Computed values

[OFR2] tetragonal Cs2FeH4 (cesium iron hydride) (I4/mmm, tetragonal): maximum local spin moment = 2.054 Bohr magnetons
[r2SCAN] monoclinic MgV2P2O10 (C2/m, monoclinic): maximum local spin moment = 1.042 Bohr magnetons
[LDA (VWN)+U] trigonal Rb2CuCrCl6 (rubidium copper chromium chloride) (P-3m1, trigonal), spins parallel: maximum local spin moment = 2.893 Bohr magnetons
[PBEsol+SOC] M-type GdTaO4: maximum local spin moment = 6.743 Bohr magnetons, largest absolute orbital contribution to an atom's magnetic moment = 0.015 Bohr magnetons
[PBE0] CuSiO3 (Pmma), -2.4% biaxial strain in the (001) plane, other dimensions held (remark: not the ground state): maximum local spin moment = 0.750 Bohr magnetons
[HSE06] hexagonal TlCoCl3 (thallium cobalt chloride) (P63/mmc, hexagonal), spins up-up-down-down: maximum local spin moment = 2.623 Bohr magnetons
[OFR2] trigonal AgNiRhCl6 (silver nickel rhodium chloride) (P-31m, trigonal), on the lattice of KNiRhCl6: maximum local spin moment = 1.486 Bohr magnetons
[r2SCAN] cubic Mn-Ir-Pt-Sn compound Mn4Ir3PtSn4 (P-43m, cubic), spins parallel: maximum local spin moment = 4.009 Bohr magnetons
[r2SCAN+rVV10] BaSrLa2CoTe2O12 (R3): maximum local spin moment = 2.626 Bohr magnetons
[r2SCAN] trigonal Na2IrF6 (sodium iridium fluoride) (P-31m, trigonal), -0.5% biaxial strain in the (0001) plane: maximum local spin moment = 0.605 Bohr magnetons
[LDA] tetragonal BaCrS2 (barium chromium sulfide) (P4/nmm, tetragonal), spins up-down-up-down: maximum local spin moment = 2.867 Bohr magnetons, total energy with respect to the solution started from parallel spins = -36.90 meV per Cr atom
[r2SCAN] monoclinic Na2AlNiO4 (sodium aluminum nickel oxide) (P2/m, monoclinic) (remark: not the ground state): maximum local spin moment = 0.911 Bohr magnetons
[r2SCAN] monoclinic MgCrF5 (magnesium chromium fluoride) (C2/c, monoclinic), spins up-down-up-down: maximum local spin moment = 2.727 Bohr magnetons, total energy with respect to the solution started from parallel spins = 1.199 meV per Cr atom
[HLE17] Ag2AlFeCl6I2 (P1), spins ferromagnetic: maximum local spin moment = 3.726 Bohr magnetons
[r2SCAN] rhombohedral LiGaMn2O6 (lithium gallium manganese oxide) (R3, rhombohedral), spins alternating (0001) planes: maximum local spin moment = 2.751 Bohr magnetons, E − E_FM (FM-initialized reference) = 11.75 meV per Mn atom
[HSE06] rhombohedral MgAg2Mn2O6 (magnesium silver manganese oxide) (R-3, rhombohedral): maximum local spin moment = 3.022 Bohr magnetons
[HSE06] monoclinic Li2MnZrSe4 (lithium manganese zirconium selenide) (P2/m, monoclinic), spins alternating (100) planes: maximum local spin moment = 4.487 Bohr magnetons
[r2SCAN] rhombohedral KNdSe2 (potassium neodymium selenide) (R-3m, rhombohedral): maximum local spin moment = 2.755 Bohr magnetons
[optB88-vdW] PbSb2O6-type NiSb2O6, at 6 GPa: maximum local spin moment = 1.618 Bohr magnetons [experiment: NiSb2O6 (P42/mnm) at ambient pressure: ordered moment 1.6 μB (for Ni, 1.5 K, neutron powder diffraction)]
[r2SCAN0] α-oxygen (O), -4.5% biaxial strain in the (100) plane, other dimensions held: maximum local spin moment = 0.851 Bohr magnetons
[vdW-DF-C09] monoclinic Ag2MnF6 (silver manganese fluoride) (C2/m, monoclinic): maximum local spin moment = 2.716 Bohr magnetons
[rVV10] orthorhombic Cr2OSBr2 (Pmmn, orthorhombic): maximum local spin moment = 2.692 Bohr magnetons
[MVS] trigonal ZnIrF6 (zinc iridium fluoride) (P-31c, trigonal): maximum local spin moment = 0.757 Bohr magnetons
[PBEsol+SOC] orthorhombic ErOF (Cmme, orthorhombic): maximum local spin moment = 2.721 Bohr magnetons, largest absolute orbital contribution to an atom's magnetic moment = 3.083 Bohr magnetons
[r2SCAN] TlNiAlF6 (P312), +2.4% biaxial strain in the (0001) plane: maximum local spin moment = 1.765 Bohr magnetons, energy difference ΔE with respect to the unstrained lattice = 5.407 meV/atom, average in-plane stress (tensile positive) = 2.627 GPa
[rSCAN] Cs3MnO4 (I-42m): maximum local spin moment = 1.673 Bohr magnetons
[N12] rhombohedral NiGeO3 (R-3, rhombohedral), R-3 order with 25% unlike pairs: maximum local spin moment = 1.518 Bohr magnetons
[BEEF-vdW] tetragonal Zr4Ir4FeCoNi2Al4 (I-42m, tetragonal), +4.5% biaxial strain in the (001) plane (remark: doubtful): maximum local spin moment = 0.991 Bohr magnetons
[LDA+U] tetragonal UNCl (P4/nmm, tetragonal), +2% uniaxial strain along [001]: maximum local spin moment = 1.995 Bohr magnetons
[PBEsol] trigonal NpH3 (neptunium hydride) (P-3m1, trigonal), +3.6% biaxial strain in the (0001) plane (remark: doubtful: the result may have an error that comes from the set-up or the analysis): maximum local spin moment = 2.852 Bohr magnetons
[MS-B86bl] trigonal GeIrF6 (P-3, trigonal): maximum local spin moment = 0.277 Bohr magnetons
[WC] monoclinic Li4CoSn2S7 (lithium cobalt tin sulfide) (C2, monoclinic): maximum local spin moment = 2.296 Bohr magnetons